Computed values

crystal, space group, system, method, remark, volume [Å³/atom], observed
AgTlI2, I4/mcm, -, PET-OMat-S (machine-learned potential), -, 36, volume = 33.30 Å³/atom (diffraction)
Sc2AsBi, P63/mmc, at 1.5 GPa, r2SCAN, -, 23, -
Cu2VTeS3, Cm, +1.5% biaxial strain in the (001) plane, vdW-DF-cx, -, 22, -
Mn2P, P4/nmm, -, PET-OMat-S (machine-learned potential), not the ground state, 12, Mn2P (P-62m): volume = 12.26 Å³/atom (diffraction)
CoPtF6, R-3, at 3 GPa, HISS, -, 12, CoPtF6 (R-3) at ambient pressure: volume = 12.46 Å³/atom (diffraction)
Pt2B, Pnnm, -, HSE06, -, 13, -
wurtzite CdTe, P63mc, -, r2SCAN0, -, 35, CdTe (F-43m): volume = 34.01 Å³/atom (diffraction)
SrH4O2Br2, C2/m, -, MS0, -, 21, -
CsRb3TeHI, Imm2, -, HSE06, -, 44, -
ikunolite (Bi4S3), R-3m, -, PBEsol, -, 27, volume = 27.83 Å³/atom (diffraction)
rock salt CdO, -, -1.2% biaxial strain in the (001) plane, PBEsol, -, 13, unstrained CdO (Fm-3m): volume = 12.95 Å³/atom (diffraction)
Ti2MoNi, P4/mmm, -, r2SCAN+rVV10, -, 14, -